In$_2$ScYN$_4$ (#99) by DFT-LDA → calculated direct gap E$_g$,dir 0.492 eV
c-BN, +2.4% uniaxial strain along [110], other dimensions held by GW (G0W0@PBE) → calculated direct gap E$_g$,dir 10.57 eV [measured: BN (hexagonal (layered), P63/mmc): smallest direct gap 6.42 eV (film, 300 K, photocurrent excitation spectroscopy)]